DFT results

compound  symmetry  experimental value  functional  result
antifluorite dimagnesium germanide  -  bulk modulus = 54.6 GPa (Voigt average from measured stiffnesses)  AFQMC on the volume (with the RPA's size correction and r²SCAN's curve)  bulk modulus from auxiliary-field quantum Monte Carlo 58 GPa; AFQMC equilibrium volume 21.45 Å^3/atom
Ba2SrSc2O6  I4/mmm, no. 139  -  AFQMC on the volume (with the RPA's size correction)  bulk modulus from auxiliary-field quantum Monte Carlo 108 GPa; AFQMC equilibrium volume 15.93 Å^3/atom; volume correction ΔV/V from AFQMC -0.3 %
cubic antiperovskite Ca3SnO  -  volume = 22.59 Å³/atom (diffraction)  AFQMC on the volume (with the RPA's size correction and r²SCAN's curve)  bulk modulus from auxiliary-field quantum Monte Carlo 59 GPa; AFQMC equilibrium volume 22.35 Å^3/atom
Zn4O2NF  Cmcm, no. 63  -  AFQMC on the volume (with the RPA's size correction)  bulk modulus from auxiliary-field quantum Monte Carlo 105 GPa; AFQMC equilibrium volume 13.24 Å^3/atom; volume correction ΔV/V from AFQMC 1.1 %
Mg2BeSi3N6  Cc, no. 9  -  AFQMC on the volume (with the RPA's size correction)  bulk modulus from auxiliary-field quantum Monte Carlo 203 GPa; AFQMC equilibrium volume 9.82 Å^3/atom; volume correction ΔV/V from AFQMC 0.5 %
Mg8GeSi3O16  Cm, no. 8  -  AFQMC on the volume (with the RPA's size correction)  bulk modulus from auxiliary-field quantum Monte Carlo 166 GPa; AFQMC equilibrium volume 9.81 Å^3/atom; volume correction ΔV/V from AFQMC 0.4 %